Simulation summary

Experiment gives WSSe (alloy, P63/mmc) an optical gap of 1.77 eV (1 layer, micro-photoluminescence peak). At the r2SCAN+D3(BJ) level, WSSe in P3m1 (+1.5% biaxial strain in the (0001) plane) shows a calculated smallest direct gap of 0.592 eV.

According to HSE06+D3, C5N4 in R3c has a calculated smallest direct gap of 7.683 eV.